Simulation summary

Compound, Space group, System, Functional, Result, experimental value
BeSiAs2, "I-42d, no. 122", with the lattice vectors of BeSiP2, GW (G₀W₀@r²SCAN), calculated min. direct gap 1.311 eV, -
scheelite-type ScVO4, I41/a, -1.5% biaxial strain in the (001) plane, PBEsol, average volume per atom 10.1 Å3/atom, unstrained ScVO4 (I41/amd): volume 11.72 Å³/atom (diffraction)